r²SCAN+rVV10 predicts that PdTeSe [P3m1] has a K0 of 68 GPa.

Experiment gives LaC2 (I4/mmm) a bulk modulus of 76.3 GPa (tetragonal CaC2-type, 300 K, synchrotron powder XRD in diamond anvil cell). r²SCAN+rVV10 gives tetragonal LaC2 [I4/mmm] a K0 of 100 GPa.

r²SCAN gives SiSe2 [I-42d] a K0 of 4 GPa.

r²SCAN+rVV10 predicts that arsenopyrite-type RuSbTe [P2_1/c] has a K0 of 123 GPa.

r²SCAN predicts that Na2Ir2O7 [I4_1md] has a K0 of 144 GPa.

r²SCAN+rVV10 predicts that Rb2CuTaTe2Se2 [C2/c] has a K0 of 19 GPa.

r²SCAN+rVV10 gives In4SbAsP2 [I-4] a K0 of 61 GPa.

r²SCAN gives Zr3AlO [Cmcm] a K0 of 147 GPa.